Simulation summary

BFCl2 [Cmcm]
functional: rVV10
average volume per atom: 21.4 A^3/atom

AuNa$_{4}$Br$_{2}$Cl [P2/m]
functional: r2SCAN+D4
average volume per atom: 25.1 A^3/atom

SnRu [Pm$\bar{3}$m]
functional: CHGNet 0.3.0 (machine-learned potential)
average volume per atom: 17.0 A^3/atom

IrZrP [F$\bar{4}$3m]
functional: DFT-PBEsol
average volume per atom: 17.8 A^3/atom

BaZn2GeSn [I4mm]
functional: SevenNet-0 (machine-learned potential)
average volume per atom: 24.7 A^3/atom

CdK$_{2}$GeCl$_{6}$ [R3]
functional: MS-B86bl
average volume per atom: 29.2 A^3/atom

titanium(IV) sulfide (TiS$_{2}$) [P4$_{2}$/mnm]
functional: GFN1-xTB (tight binding)
remark: doubtful: it relaxed to a cell whose proportions differ from the given one's by over 8%
average volume per atom: 18.2 A^3/atom
experiment: TiS2 (C2/m): volume 39.12 Å³/atom (diffraction)

Si$_{3}$GeSn$_{2}$ [P3m1], biaxially strained by -2.25% in the (0001) plane
functional: MACE-MPA-0 (machine-learned potential)
average volume per atom: 24.9 A^3/atom

K2CdO2 [I4/mmm]
functional: mBEEF
average volume per atom: 22.2 A^3/atom
experiment: K2CdO2 (Pbcn): volume 19.20 Å³/atom (diffraction)

Cs2PbClI3Br2 [Fmm2]
functional: DFT-HSE06
average volume per atom: 43.7 A^3/atom

Zn$_{2}$Hg$_{4}$SeTe$_{5}$ [Cm]
functional: DFT-r2SCAN
average volume per atom: 32.0 A^3/atom

Hg$_{3}$MgSSe$_{2}$Te [Cm], biaxially strained by -1.2% in the (100) plane
functional: DFT-HSE06
average volume per atom: 28.8 A^3/atom

Sc6Bi2SbS3 [C2/m], +1.6% uniaxial strain along [010]
functional: DFT (LDA)
average volume per atom: 20.5 A^3/atom

Cs2KAlCl6 [Fm-3m]
functional: MACE-MPA-0 (machine-learned potential)
average volume per atom: 31.6 A^3/atom

LiRbCsSb [P2$_{1}$/m]
functional: DFT-r2SCAN
average volume per atom: 41.4 A^3/atom

Au$_{2}$IrCoSr$_{8}$ [I4/mmm]
functional: SevenNet-0 (machine-learned potential)
average volume per atom: 36.0 A^3/atom

Hg8Se3Te5 [P3m1]
functional: PET-OMAD-S (machine-learned potential)
average volume per atom: 32.4 A^3/atom

lanthanum yttrium sulfide (LaYS$_{3}$) [Cmcm]
functional: DFT-r2SCAN
average volume per atom: 24.6 A^3/atom

LaBa$_{3}$ [P$\bar{6}$m2]
functional: DFT (LDA)
average volume per atom: 45.7 A^3/atom

Ni$_{8}$V$_{3}$Nb [Immm]
functional: DFT-PBEsol
remark: doubtful: it relaxed to a cell whose proportions differ from the given one's by over 8%
average volume per atom: 11.6 A^3/atom

aluminum oxide (Al$_{2}$O$_{3}$) [Pnma]
functional: DFT-r2SCAN
remark: doubtful: two programs disagree under PBEsol
average volume per atom: 10.7 A^3/atom
experiment: Al2O3 (R-3c): volume 8.50 Å³/atom (diffraction)

LiHfRhPb [F-43m]
functional: DFT-r2SCAN
average volume per atom: 17.0 A^3/atom

AlIn$_{2}$Sb$_{3}$ [Imm2]
functional: DFT-r2SCAN
average volume per atom: 33.1 A^3/atom

RhVNb$_{2}$ [P4/mmm], biaxially strained by +3% in the (001) plane
functional: revTPSS
average volume per atom: 16.1 A^3/atom